Calculated properties

compound  space group  case  theory  remark  result  expt.
MoTiC2  #156  -  PBE  -  average DOS within approximately ±0.2 eV of the Fermi level 0.505 states/eV per atom  -
BaIn4  I4/mmm  -  r2SCAN+D4  -  average DOS within approximately ±0.2 eV of the Fermi level 0.239 states/eV per atom  -
WGe2  #139  with the lattice vectors of WSi2  r²SCAN  -  average DOS within approximately ±0.2 eV of the Fermi level 0.137 states/eV per atom  -
Ga2Al2PSb3  #160  -  LAK  -  average DOS within approximately ±0.2 eV of the Fermi level 0.018 states/eV per atom  -
AgAu2Sn  #216  with the lattice vectors of AgCu2Sn  r²SCAN  -  average DOS within approximately ±0.2 eV of the Fermi level 0.205 states/eV per atom; ⟨v_F⟩ 11.99 10⁵ m/s  -
Cu2NF  #115  -  r2SCAN+D3(BJ)  -  average DOS within approximately ±0.2 eV of the Fermi level 0.301 states/eV per atom; ⟨v_F⟩ 3.767 10⁵ m/s  -
PdPtTe2  P-3m1  at 3 GPa  PBE  -  average DOS within approximately ±0.2 eV of the Fermi level 0.505 states/eV per atom  -
Fe4RhCo3  #123  P = 9 GPa  r²SCAN  -  average DOS within approximately ±0.2 eV of the Fermi level 0.489 states/eV per atom; spin polarisation in the vicinity of the Fermi level -46.86 %; largest single-site spin moment (m_max) 3.141 Bohr magnetons  -
TaWCo6  P4/mmm  +1.6% biaxial strain in the (001) plane, other dimensions held  LDA  -  average DOS within approximately ±0.2 eV of the Fermi level 1.022 states/eV per atom  -
LaTe  #225  with the lattice vectors of CeTe  LDA  -  average DOS within approximately ±0.2 eV of the Fermi level 0.525 states/eV per atom; ⟨v_F⟩ 8.791 10⁵ m/s  -
NaCuO2  #123  -  TPSS  -  average DOS within approximately ±0.2 eV of the Fermi level 0.811 states/eV per atom; ⟨v_F⟩ 2.614 10⁵ m/s  -
Ti3Pt  #223  +1.5% uniaxial strain parallel to [111]  rev-vdW-DF2  -  average DOS within approximately ±0.2 eV of the Fermi level 1.229 states/eV per atom  -
PdAu2Sn  #156  P = 8 GPa  LDA  -  average DOS within approximately ±0.2 eV of the Fermi level 0.321 states/eV per atom  -
Ru3Pt  #44  -  PBEsol  -  average DOS within approximately ±0.2 eV of the Fermi level 1.068 states/eV per atom; ⟨v_F⟩ 3.931 10⁵ m/s  -
NaSn2As2  R-3m  -  PBE  -  average DOS within approximately ±0.2 eV of the Fermi level 0.336 states/eV per atom  -
TaPbS2  #194  -  r2SCAN+rVV10  -  average DOS within approximately ±0.2 eV of the Fermi level 0.306 states/eV per atom  -
Ga2InAsSb2  P3m1  -  r2SCAN+rVV10+SOC  -  average DOS within approximately ±0.2 eV of the Fermi level 0.042 states/eV per atom  -
SnCdSSe  #160  with the lattice vectors of SnGeSSe  LDA  doubtful: it relaxed to a cell whose proportions differ from the given one's by over 8%  average DOS within approximately ±0.2 eV of the Fermi level 0.098 states/eV per atom  -
CdI2-type TiTe2  -  -  revPBE  -  average DOS within approximately ±0.2 eV of the Fermi level 0.468 states/eV per atom; ⟨v_F⟩ 4.594 10⁵ m/s  -
CoAuPb4  #97  -  PBE  -  average DOS within approximately ±0.2 eV of the Fermi level 0.811 states/eV per atom; spin polarisation in the vicinity of the Fermi level -43.57 %; largest single-site spin moment (m_max) 1.429 Bohr magnetons  -
eta-AuSn4  #68  -  revTPSS  -  average DOS within approximately ±0.2 eV of the Fermi level 0.446 states/eV per atom  -
HfTi3Si4  #6  -  TPSS  -  average DOS within approximately ±0.2 eV of the Fermi level 0.294 states/eV per atom  -
PbVS3  Pm-3m  -  SCAN  -  average DOS within approximately ±0.2 eV of the Fermi level 0.612 states/eV per atom  -
TiC  #225  with the lattice vectors of TiN  LDA  -  average DOS within approximately ±0.2 eV of the Fermi level 0.142 states/eV per atom; VRH shear modulus G 230.2 GPa; VRH Young's modulus 569.3 GPa; elastic stiffness c11 760.8 GPa; elastic stiffness c12 159.2 GPa; elastic stiffness c44 192.3 GPa  unstrained TiC (Fm-3m): shear modulus 186 GPa (single crystal, 298 K, carbon-deficient, C/Ti 0.91), Young's modulus 462 GPa (298 K), C12 110 GPa (single crystal), C44 175 GPa; unstrained TiC (cubic, Fm-3m): C11 500 GPa (single crystal, 298 K)
GaAlAs2  #164  -  PBEsol  -  average DOS within approximately ±0.2 eV of the Fermi level 0.367 states/eV per atom; ⟨v_F⟩ 7.171 10⁵ m/s  -
Zr2SeTe3  #156  [11-20], [0001] shear strain component = +4.5%  PBE  -  average DOS within approximately ±0.2 eV of the Fermi level 0.297 states/eV per atom  -
antiperovskite Co3SnC  -  -  PBEsol  -  average DOS within approximately ±0.2 eV of the Fermi level 0.827 states/eV per atom; spin polarisation in the vicinity of the Fermi level -4.37 %; largest single-site spin moment (m_max) 0.476 Bohr magnetons  -
ZnSiN2  #187  -  r2SCAN+D3(BJ)  -  average DOS within approximately ±0.2 eV of the Fermi level 0.255 states/eV per atom; ⟨v_F⟩ 5.200 10⁵ m/s  -
RuRhCo2  #8  (010) biaxial strain, ε = -2%  PBEsol  -  average DOS within approximately ±0.2 eV of the Fermi level 1.271 states/eV per atom; ⟨v_F⟩ 2.741 10⁵ m/s; spin polarisation in the vicinity of the Fermi level 2.39 %; largest single-site spin moment (m_max) 1.342 Bohr magnetons  -
BaTi2HfO6  #155  P = 6 GPa  PBE  -  average DOS within approximately ±0.2 eV of the Fermi level 0.406 states/eV per atom; spin polarisation in the vicinity of the Fermi level 37.44 %; largest single-site spin moment (m_max) 0.489 Bohr magnetons  -
Zr2TiN3  P-3m1  -  LDA  -  average DOS within approximately ±0.2 eV of the Fermi level 0.341 states/eV per atom  -
moncheite (PtTe2)  -  (10-10) biaxial strain, ε = -1%  PBE+SOC  -  average DOS within approximately ±0.2 eV of the Fermi level 0.432 states/eV per atom; ⟨v_F⟩ 5.122 10⁵ m/s  -